Ir7Ni2 in P-31m
functional: HISS
N(E) within ~0.2 eV of EF: 0.711 states/eV per atom

MgHf2Pt4Zn in R-3m, +1.2% uniaxial strain along [0001]
functional: PBEsol
N(E) within ~0.2 eV of EF: 0.494 states/eV per atom
strain energy Es: 1.168 meV atom⁻¹
axial stress under uniaxial loading (tensile positive): 1.739 GPa

CoPt5 in C2/m
functional: PBEsol
N(E) within ~0.2 eV of EF: 1.264 states/eV per atom
spin polarisation of the electronic states near the Fermi level: -27.83 %
largest local spin magnetic moment μ_spin: 2.139 Bohr magnetons

Al4IrNi2Pt in I4mm, +1.5% uniaxial deformation along [110]
functional: PBEsol
N(E) within ~0.2 eV of EF: 0.462 states/eV per atom
strain energy Es: 0.635 meV atom⁻¹
axial stress under uniaxial loading (tensile positive): 0.905 GPa

YCoIr4 in Cmmm, at 10 GPa
functional: r2SCAN+rVV10
N(E) within ~0.2 eV of EF: 1.198 states/eV per atom

CoGeIrSc in F-43m, 15 GPa
functional: PBEsol
N(E) within ~0.2 eV of EF: 0.356 states/eV per atom
Fermi-surface average of vF: 3.977 10⁵ m/s
spin polarisation of the electronic states near the Fermi level: 67.89 %
largest local spin magnetic moment μ_spin: 0.903 Bohr magnetons

CoNi5 in P-62m
functional: PBEsol
N(E) within ~0.2 eV of EF: 1.492 states/eV per atom
spin polarisation of the electronic states near the Fermi level: -79.23 %
Hill-averaged shear modulus GH: 95.54 GPa
modulus of elasticity (Hill average): 252.1 GPa
elastic stiffness c11: 383.4 GPa
elastic stiffness c12: 171.1 GPa

Ca2Zn4AlGa3 in C222, on the lattice of Ca2Zn4AlSn3
functional: HSEsol
N(E) within ~0.2 eV of EF: 0.341 states/eV per atom

HfN5Ti4 in I4/mmm
functional: SCAN
N(E) within ~0.2 eV of EF: 0.410 states/eV per atom

Al3Mo2 in I4/mmm, (001) biaxial strain, ε∥ = +2.4%, ε⊥ = 0
functional: AM05
N(E) within ~0.2 eV of EF: 0.521 states/eV per atom

CoCrPt2 in P4/mmm, +4.5% (001) biaxial strain
functional: PBEsol
remark: doubtful
N(E) within ~0.2 eV of EF: 1.179 states/eV per atom
Fermi-surface average of vF: 2.396 10⁵ m/s
spin polarisation of the electronic states near the Fermi level: 92.44 %
largest local spin magnetic moment μ_spin: 2.777 Bohr magnetons
strain energy Es: 53.77 meV atom⁻¹
average in-plane normal stress (+ tensile, − compressive): 12.45 GPa

RhZr3 in Pm-3n
functional: PBEsol
N(E) within ~0.2 eV of EF: 1.251 states/eV per atom
elastic stiffness c11: 180.9 GPa
elastic stiffness c12: 110.2 GPa
elastic stiffness c44: -14.22 GPa

AlIn3Sb4 in P2/m, [100]–[010] shear strain: +2.4%
functional: HSE06
N(E) within ~0.2 eV of EF: 0.491 states/eV per atom

VCu5 in Cmmm, on the lattice of VIr5
functional: LDA
N(E) within ~0.2 eV of EF: 0.776 states/eV per atom
spin polarisation of the electronic states near the Fermi level: 32.74 %
largest local spin magnetic moment μ_spin: 2.098 Bohr magnetons

B20 GeMn, -1.5% uniaxial deformation along [001]
functional: HSE06
N(E) within ~0.2 eV of EF: 0.383 states/eV per atom
spin polarisation of the electronic states near the Fermi level: -12.25 %
largest local spin magnetic moment μ_spin: 3.058 Bohr magnetons
experiment: unstrained GeMn (B20 cubic, P213): ordered moment 1.83 μB (for Mn, 10 K, neutron powder diffraction)

CGe7 in Pmm2, +3% (010) biaxial strain
functional: r2SCAN
N(E) within ~0.2 eV of EF: 0.067 states/eV per atom
strain energy Es: 19.42 meV atom⁻¹
average in-plane normal stress (+ tensile, − compressive): 5.093 GPa